Calculated properties

At the r²SCAN with HSE06 band edges level, a Zr-on-Ge antisite defect (Zr(Ge)) in Zr3GeO8 (I-42m, tetragonal) (growth conditions giving the lowest defect formation energy) (remark: further charges may be stable) shows a formation energy ΔE_f with the Fermi level at the center of the bandgap of 0.75 eV.
At the r²SCAN level, the 197Au Mössbauer spectrum of Sc5Rh6Au (Immm, orthorhombic) shows a QS(Au) of 0.41 mm/s, a principal EFG component V_zz at the Au site of 3.70 ×10²¹ V/m² and an asymmetry parameter η of the Au EFG tensor of 0.51.
At the HSE06 with spin–orbit coupling level, CB electrons in LaHBr2 (P63/mmc, hexagonal) shows a peak relaxation-time-normalized power factor at 300 K with S at least 100 μV K⁻¹ in absolute value of 5.2 ×10¹⁰ W/(m K² s).
According to r²SCAN, La3AuIn2 (P4/mmm, tetragonal) has a principal EFG component V_zz at the Au site of 4.97 ×10²¹ V/m², an asymmetry parameter η of the Au EFG tensor of 0.00, an abs(C_Q) for Au of 65.7 MHz and a highest Au NQR frequency of 32.9 MHz.
According to r²SCAN, Sr3Ir2Zn4 (C2/m, monoclinic) has a principal EFG component V_zz at the Ir site of 11.6 ×10²¹ V/m², an asymmetry parameter η of the Ir EFG tensor of 0.62, an abs(C_Q) for Ir of 230 MHz and a highest Ir NQR frequency of 122 MHz.
At the r²SCAN+U level, Ba2ZnFe2F14 (Pc, monoclinic) shows a conduction-band density-of-states effective mass of 8.5 mₑ, an effective density of states in the conduction band at 300 K of 6.2e+20 per cm³, an energy distance to the next-lowest conduction band with the same spin orientation of 0.00 eV, an energy separation to the opposite-spin conduction band minimum of 1.77 eV, a hole effective mass of 20 mₑ and a DOS effective mass m*_DOS (holes) of 9.6 mₑ.
At the r²SCAN level, SrZnSi2 (Cmcm) shows a universal anisotropy index A^U of 0.47.
At the r²SCAN+rVV10 level, MgBeTe2 (Pmn21) shows a Mg root mean square displacement (1D RMSD) at 298 K of 0.126 Å, a Be root mean square displacement (1D RMSD) at 298 K of 0.115 Å and a Te root mean square displacement (1D RMSD) at 298 K of 0.106 Å.
According to r²SCAN with spin–orbit coupling, Y2Co2Al (Immm, orthorhombic) has a μ_orb of Al (spins ∥ c) of -0.004 μB, an Y orbital moment for magnetization along the a axis of -0.003 μB, a Co orbital moment for magnetization along the a axis of 0.078 μB and an Al orbital moment for magnetization along the a axis of 0.002 μB.
At the r²SCAN level, Ta6Mo2Os (C2/m) shows an abs(C_Q) for Os of 109 MHz and a highest Os NQR frequency of 54.4 MHz.
According to r²SCAN, RuIrPdPt (P4mm, tetragonal) has a principal EFG component V_zz at the Ir site of 0.36 ×10²¹ V/m² and an asymmetry parameter η of the Ir EFG tensor of 0.00.
According to HSE06, F replacing Te (F(Te)) in BiScTe3 (R3m, rhombohedral) (3a (0, 0, 0.82)) has a (1+/1-) thermodynamic transition level above the valence band edge of 0.89 eV and a (1+/1-) thermodynamic transition level below the conduction band edge of 0.40 eV.
At the r²SCAN+rVV10 with HSE06 band edges level, the BiSe2(100)/InP(110) interface shows a valence band offset ΔE_v (positive if lower in the substrate) of 0.47 eV and a conduction band offset ΔE_c (positive if lower in the substrate) of -0.21 eV.
According to r²SCAN with spin–orbit coupling, Cr2ZrTe4 (C2/m, monoclinic) has a Cr orbital moment for magnetization along [1 0 0.57] of 0.018 μB, a Zr orbital moment for magnetization along [1 0 0.57] of -0.035 μB and an orbital moment μ_L of Cr for b-axis magnetisation of 0.020 μB.
According to HSE06, Cu replacing Ga (Cu(Ga)) in a-Ga2O3 (mean value for the sites sampled) (remark: this method missed its lab check; a learned potential made the glass; only 1 of 6 sites gave a value) has a vertical trap level above the valence band edge for q = 0 → +1 of -0.14 eV and an E_c − E_vert(0→+1) of 3.83 eV.
At the r²SCAN with HSE06 band edges level, the interface between InP3 and c-BN(110) (remark: this method failed its lab check) shows an electron Schottky barrier of 3.06 eV and a hole Schottky barrier of 2.72 eV.
At the HSE06 level, the Se vacancy (V(Se)) in 3R-molybdenum sulfide selenide shows a (0/1-) thermodynamic transition level above the valence band edge of 0.65 eV, a (0/1-) thermodynamic transition level below the conduction band edge of 0.72 eV, a (1-/2-) thermodynamic transition level above the valence band edge of 1.09 eV and a (1-/2-) thermodynamic transition level below the conduction band edge of 0.27 eV.
At the r²SCAN with HSE06 band edges level, Pd replacing Hf (Pd(Hf)) in polar orthorhombic hafnium oxide (Pca21, orthorhombic) shows a (2+/1+) thermodynamic transition level above the valence band edge of 0.22 eV, a (2+/1+) thermodynamic transition level below the conduction band edge of 5.86 eV, a (1+/0) thermodynamic transition level above the valence band edge of 0.82 eV, a (1+/0) thermodynamic transition level below the conduction band edge of 5.26 eV, a (0/1-) thermodynamic transition level above the valence band edge of 2.12 eV and a (0/1-) thermodynamic transition level below the conduction band edge of 3.97 eV.
At the r²SCAN level, LaPtAlSi2 (I4mm, tetragonal) shows a principal EFG component V_zz at the Pt site of -5.80 ×10²¹ V/m² and an asymmetry parameter η of the Pt EFG tensor of 0.00.
At the r²SCAN with HSE06 band edges level, W replacing vanadium (W(V)) in beta-silver metavanadate (Cm, monoclinic) (Wyckoff position 2a at (0.42, 0, 0.64), chemical potentials set by the host's decomposition phases) (remark: further charges may be stable) shows a ΔE_f(q = +1) with the Fermi energy at the VBM of -1.20 eV and a ΔE_f(q = 0) with the Fermi energy at the VBM of 1.17 eV.
According to r²SCAN, MgRhCuAu (Pmmm) has an abs(C_Q) for Au of 313 MHz and a highest Au NQR frequency of 158 MHz.
According to r²SCAN, calcium dodecahydro-closo-dodecaborate (C2/c, monoclinic) (for T = 300 K) has a median phonon mean free path for heat conduction of 1.6 nm and a κ-weighted median phonon relaxation time of 0.75 ps.
According to r²SCAN+rVV10, Tl2HgGeSe4 (I-42m) has an asymmetry parameter η of the Tl EFG tensor of 0.26, a principal EFG component V_zz at the Hg site of -12.7 ×10²¹ V/m², an asymmetry parameter η of the Hg EFG tensor of 0.00, an abs(C_Q) for Hg of 119 MHz and a highest Hg NQR frequency of 59.6 MHz.
At the r²SCAN level, the a-Sc0.7La0.3O1.5/4H-SiC insulator-semiconductor interface (remark: a learned potential made the glass) shows a volumetric mass density of the gate dielectric of 4.489 g/cm^3 and an electronic contribution to the insulator's dielectric constant of 4.085.
According to r²SCAN with spin–orbit coupling, CB electrons in KLYF (P21/c, monoclinic) has a Seebeck coefficient S at T = 300 K and doping concentration 1e+21 cm⁻³ of -12 μV/K.
At the r²SCAN+rVV10 level, the 197Au Mössbauer spectrum of AgAuTe2S2 (P2/c) shows a QS(Au) of 2.39 mm/s, a principal EFG component V_zz at the Au site of 22.5 ×10²¹ V/m² and an asymmetry parameter η of the Au EFG tensor of 0.15.
According to r²SCAN with spin–orbit coupling, Hf3Ir5B2 (P4/mbm) (remark: The undoped crystal's own electrons and holes change the coefficient by 10 μV/K or more up to 10²¹ per cm³ at 300 K, up to 10²¹ at 600 K and up to 10²¹ at 900 K, and the second set's often at heavier doping and lower temperature too. Those values, of which some even have their sign reversed, hang on the overlap, and on giving electrons and holes the same relaxation time. r2SCAN can close a real gap. HSE06 gives these bands no gap) has a 300 K thermoelectric power (TEP) without doping of -1 μV/K.
According to GW (G0W0 from HSE06), CuAuSe4 (P21/m, monoclinic) has a theoretical smallest direct gap of 1.20 eV, a theoretical SOC-corrected band gap of 0.62 eV and a theoretical E_g^dir (with SOC) of 1.22 eV. Experimentally, CuAuSe4 (P21/m) has an optical gap of 0.52 eV (roughly, at room temperature, by diffuse reflectance).
At the r²SCAN level, Cu2SbAs (Amm2, orthorhombic) shows a daylight transmittance of a 10 nm film of 31 %.
At the r²SCAN level, ScFe2BP (I4mm) shows a magnon stiffness constant D of 498 meV Å² and an exchange stiffness parameter of 16 pJ/m.
According to r²SCAN, the interface between MoN and BP(110) has an areal energy density of the interface of 0.57 J/m2.
At the r²SCAN level, Ba4CaAg (P4/mmm) shows an electron occupation of the 5p subshell per barium atom of 6.0, a centre of gravity of the occupied Ba 5p states with respect to the Fermi energy of -14.62 eV, an electron occupation of the 4d subshell per silver atom of 9.9 and a centre of gravity of the occupied Ag 4d states with respect to the Fermi energy of -4.82 eV.